Computed values

| crystal | space group | case | theory | remark | volume [Å³/atom] | experiment |
|---|---|---|---|---|---|---|
| Ca₂GeS₄ | P2₁/m | uniaxial [001] strain of +2.4% | PET-MAD-S 1.6 (machine-learned potential) | - | 23 | - |
| A15 V₃Au | - | - | HSE03 | - | 14 | V3Au (Pm-3m): volume 15.57 Å³/atom (diffraction) |
| C₅H₃BrN₂O₂ | P1 | under an applied pressure of 4 GPa | r2SCAN+D3(BJ)-ATM | - | 10 | - |
| SrCaCu4O6 | Pmm2 | - | DFT-r2SCAN | - | 13 | - |
| Zr₂Si | Pnma | under biaxial strain of -1.2% in the (001) plane | DFT-PBEsol | - | 19 | unstrained Zr2Si (I4/mcm): volume 19.29 Å³/atom (diffraction) |
| Ag₈In₃Sn | R3m | uniaxial [0001] strain of +1% | PET-OMat-S (machine-learned potential) | - | 21 | - |
| Ti3PtSi4 | Pm | +1.5% uniaxial strain along [001] | DFT-PBEsol | - | 15 | - |
| Mn₆NiAs₂ | P6̄2m | - | SevenNet-l3i5 (machine-learned potential) | - | 14 | - |
| Li₂MgSi | F4̄3m | - | PET-OMAD-S (machine-learned potential) | - | 16 | - |
| orthorhombic TiNiSi | - | uniaxial [100] strain of +2% | CHGNet 0.3.0 (machine-learned potential) | - | 13 | unstrained TiNiSi (Pnma): volume 13.19 Å³/atom (diffraction) |
| ordered Al₀.₂₅Ga₀.₇₅As₀.₂₅Sb₀.₇₅ | P3m1 | under biaxial strain of -1% in the (0001) plane | DFT-PBEsol | - | 27 | - |
| BaZn₂Al | Cmcm | - | BEEF-vdW | - | 25 | - |
| EuNiGe₃ | I4mm | - | DFT-PBEsol | - | 18 | - |
| Sr₂Rh₃Pt | R3̄m | under an applied pressure of 2.5 GPa | DFT-r2SCAN | - | 19 | - |
| Ni3Sn | I4/mmm | - | DFT-HSE06 | - | 13 | Ni3Sn (Fm-3m): volume 13.37 Å³/atom (diffraction) |
| high-temperature tetragonal La₂NiO₄ | - | under biaxial strain of -1% in the (001) plane | DFT-PBEsol | doubtful | 13 | unstrained La2NiO4 (I4/mmm): volume 13.52 Å³/atom (diffraction) |
| Sc2In3YN6 | P3m1 | - | MACE-MPA-0 (machine-learned potential) | - | 13 | - |
| TaVO₄ | Pmc2₁ | - | DFT-HSE06 | - | 12 | - |
| Cr₈Ta | I4/mmm | - | DFT-PBEsol | - | 12 | - |
| C₁₀H₁₆N₂O₂ | P1̄ | under an applied pressure of 1.5 GPa | rVV10 | - | 7 | C10H16N2O2 (P-1) at ambient pressure: volume 8.25 Å³/atom (150 K, diffraction) |
| ordered AlTe₀.₅Se₀.₅ | P3m1 | - | PBEsol+D3 | - | 27 | - |
| C₄H₇BrINS₂ | Cc | - | DFT-r2SCAN | - | 15 | volume 14.56 Å³/atom (293 K, diffraction) |
| Ba₃Sc₂Cu₂O₅S₂ | I4/mmm | - | DFT-r2SCAN | - | 17 | - |
| AuAg | P4/nmm | - | WC | - | 17 | - |